## CsZn4P3 (P4/mmm, no. 123)
r2SCAN meta-GGA results
enthalpy of formation: -0.42 eV atom⁻¹

## Pb6O(BO3)3F (Pbcm, no. 57)
r2SCAN, of the electrons alone, at long wavelengths results
index of refraction (n): 2.051
birefringence Δn: 0.093

## Fr2MgH4 (C2/m, no. 12)
r2SCAN+rVV10 results
pressure coefficient of the mean refractive index: 46.76 10⁻³ per GPa
stress-optical constant C_max: 16.7 per TPa
maximum M2 (longitudinal acoustic mode): 64.04 10⁻¹⁵ s³/kg
largest Brillouin scattering figure of merit n⁷p²/ρv: 374.5 10⁻⁹ m² s/kg

## Ta2NbS3Cl3 (P3m1, no. 156)
vdW-DF-cx results
ρ_calc: 6.40 g/cm³
energy relative to the most stable decomposition products: 29 meV atom⁻¹

## TiFeOsSi (P3m1, no. 156), temperature: 300
PET-OMat results
lattice contribution to the thermal conductivity at 300 K, maximum over all directions (Boltzmann transport, machine-learnt potential): 14.93 W m⁻¹ K⁻¹
Boltzmann-transport lattice thermal conductivity κl along the poorest-conducting direction at 300 K from a machine-learned force field: 9.04 W m⁻¹ K⁻¹
κph anisotropy ratio (max/min, 300 K, MLFF + BTE): 1.65
average lattice thermal conductivity without isotope scattering at 300 K from the Boltzmann transport equation with a machine-learned interatomic potential: 13.38 W m⁻¹ K⁻¹
avg. phonon linewidth/frequency (300 K, BTE, ML potential): 0.4 %
thermal-conductivity-weighted median phonon mean free path at 300 K from the BTE with a machine-learning interatomic potential: 30.8 nm

## Hf4CuP (P4/mcc, no. 124)
r2SCAN+rVV10 results
enthalpy of formation: -0.59 eV atom⁻¹

## Na2PdC2 (P-3m1)
r2SCAN+rVV10 results
magnetic moment per atom: 0.00 μB/atom

## Bi2Ti2PoS4 (P-6m2, no. 187)
r2SCAN+D4 results
hyperbolic window width ΔE: 0.05 eV
chroma: 7
L* value: 77
colour coordinate a*: 7
CIE 1976 colour parameter b*: -4
smallest eigenvalue of the plasma frequency tensor: 1.24 eV

## Sr5HgGe2 (I4/mcm, no. 140), NM calculation
r2SCAN meta-GGA results
volume: 34.7 Å3/atom

## Ca5P3H (P63/mcm, no. 193)
HSE06 hybrid DFT results
computed smallest valence-to-conduction band separation at the same k-point: 1.41 eV
ρ_calc: 2.53 g/cm³
energy relative to the most stable decomposition products: -36 meV atom⁻¹

## La2ZnNiO6 (R-3, no. 148)
r2SCAN meta-GGA results
remark: without LO-TO splitting
ω_max(Γ): 659 cm⁻¹

## Li3NbO4 (P-1, no. 2)
HSE06 hybrid DFT results
computed smallest valence-to-conduction band separation at the same k-point: 6.07 eV

## Cs2HfI6 (Fm-3m)
r2SCAN+rVV10 results
static dielectric constant κ: 7.3

## cubic ZrN
r2SCAN meta-GGA results
ρph(300 K) along the most conductive axis: 14.45 micro-ohm cm
resistivity anisotropy ρ_max/ρ_min: 1.00
r2SCAN electron-phonon resistivity at 77 K in the Ziman approximation: 1.39 micro-ohm cm
phonon-limited (1/ρ)(dρ/dT) at T = 300 K from r2SCAN: 0.42 % per K
r2SCAN Drude scattering time τ at 300 K: 4.3 fs
ħω_p (r²SCAN): 8.90 eV
measured: ZrN (Fm-3m): plasma energy = 7.35 eV (film, 295 K, Drude-Lorentz fit to published optical spectra)

## GePoO4 (I41/a, no. 88)
r2SCAN meta-GGA results
energy relative to the most stable decomposition products: 13 meV atom⁻¹

## ThSi2 (I41/amd, no. 141)
anisotropic Eliashberg theory in PBEsol results
superconducting transition temperature from anisotropic Eliashberg theory: 3.1 K
measured: superconducting temperature = 3.2 K